DFT results

At the r²SCAN with the coupling to phonons level, CuBaGe (No. 194) (spin-orbit: if heavy) shows a Sommerfeld coefficient γ in r2SCAN, with any correction for spin-orbit coupling of 7.52 mJ/(mol K²).

According to Boltzmann equation in PET-MAD, on a structure that the potential relaxed and DFT didn't, GaAgSi<sub>2</sub>As<sub>4</sub> (No. 121) (temperature: 300, grain: 50) has a mean lattice thermal conductivity at 300 K by the Boltzmann equation in a learned potential of 6.78 W/(m K), a lattice thermal conductivity in its best direction at 300 K by the Boltzmann equation in a learned potential of 7.51 W/(m K), a lattice thermal conductivity in its worst direction at 300 K by the Boltzmann equation in a learned potential of 5.34 W/(m K), a ratio of the best direction's lattice thermal conductivity to the worst's at 300 K by the Boltzmann equation in a learned potential of 1.41, a mean lattice thermal conductivity with one isotope of each element at 300 K by the Boltzmann equation in a learned potential of 6.86 W/(m K) and a mean width of the phonons, as a share of their frequency, at 300 K by the Boltzmann equation in a learned potential of 0.92 %.

According to PBEsol, HfRuP (P-62m) has a shear modulus of 106 GPa and a Young's modulus of 278 GPa.

In experiments on Sb2SeS2 (alloy, Pnma), the band gap is 1.42 eV (film, optical transmission). At the HSE06 level, Sb<sub>2</sub>SeS<sub>2</sub> (No. 166) shows a calculated band gap of 0.88 eV.

At the r²SCAN level, In<sub>4</sub>MgSe<sub>7</sub> (11-1) (No. 5) shows a surface energy of 0.48 J/m2.

According to HSE06, Pt<sub>5</sub>Pd<sub>3</sub>Se<sub>8</sub> (No. 81) has a volume of 19.7 Å³/atom.

According to r²SCAN, from the Fermi surface, Ni<sub>3</sub>SeS<sub>2</sub> (No. 44) has a mean plasma frequency of 3.90 eV.

At the r²SCAN level, PtCu4 (I4/m) shows a net magnetic moment of 0.00 μB/atom.

At the r²SCAN level, Dy6SbO12 (R-3) shows a density of 8.32 g/cm³ and an energy above competing phases of 18 meV/atom.

At the r²SCAN level, Ga<sub>2</sub>CaO<sub>4</sub> (No. 11) shows an energy above competing phases of 15 meV/atom.

According to r²SCAN+rVV10, Sn<sub>2</sub>CuS<sub>4</sub> (No. 227) has a volume of 20.9 Å³/atom.

Measurements on Si3N4 (P63/m) find a formation enthalpy of -828 kJ/mol (powder, 298.15 K, fluorine combustion calorimetry). At the r²SCAN level, beta-Si<sub>3</sub>N<sub>4</sub> shows a formation energy of -1.28 eV/atom.